formula & space group & system & theory & volume [Å³ per atom] & measured \\
\hline
rutile TiO2 & P42/mnm & - & GGA-PBE & 10.7 & volume 10.39 Å³/atom (300 K, diffraction) \\
diindium sulfide & #224 & - & GGA-PBEsol & 41.5 & - \\
SrSbSe$_{2}$F & #129 & (001) in-plane biaxial strain of +2.4% & revPBE+D3(BJ) & 24.2 & - \\
WMoSe4 & P-6m2 & +1.5% biaxial strain in the (0001) plane & DFT-LDA & 19.9 & - \\